First-principles data

Q: What does r2SCAN give for interstitial H in W2Tc6ZnSi15 [I4mm]?
A: The binding energy Eb of one inserted H atom is -1.60 eV, the volume change on inserting one H atom is 4.3 Å3 and the net cell magnetic moment change ΔM for one added H atom is 0.00 Bohr magnetons.

Q: What does r2SCAN give for ZrU2O4Cl8 [P-1]?
A: The calculated direct band gap is 1.50 eV and the bandgap calculated with spin–orbit coupling (SOC) is 1.22 eV.

Task: estimate the HSE06+D3 result for SnMg2GeAs4 [I-42m].
Answer: calculated direct band gap 0.68 eV, volumetric mass density 4.50 g/cm³ and energy above the convex hull of competing phases 63 meV atom⁻¹

Task: estimate the r2SCAN result for the (0001) surface of YAg3Sc2S6 [P31m].
Answer: γ_surf 0.59 J/m^2

Q: What does r2SCAN give for YLi3B2N4 [P-3m1]?
A: The calculated VBM–CBM gap is 3.44 eV.

Task: estimate the r²SCAN+rVV10 result for BeCuCsTe2 [Pbcm].
Answer: formation energy per atom -0.62 eV per atom

Task: estimate the HSE06 result for MoYCa2O5N [Cmc2_1].
Answer: calculated direct band gap 4.26 eV and bandgap calculated with spin–orbit coupling (SOC) 4.12 eV

Q: What does PBEsol give for WV (211) [Pm-3m]?
A: The γ_surf is 3.52 J/m^2.

Task: estimate the r2SCAN result for PaYO4 [C2/m].
Answer: incompressibility 204 GPa

Q: What does r2SCAN give for the (210) surface of RhPtSb [Pnma]?
A: The work function Φ is 4.75 eV.

Task: estimate the HSE06 result for Ge4Se3S [Pmn2_1].
Answer: calculated direct band gap 1.19 eV and bandgap calculated with spin–orbit coupling (SOC) 1.13 eV
Experiment gives GeS0.25Se0.75 (alloy, Pnma) a band gap of 1.27 eV (nanostructure, diffuse reflectance).

Task: estimate the r2SCAN result for the (221) surface of Hf2TiGe2 [P4/mbm].
Answer: γ_surf 1.88 J/m^2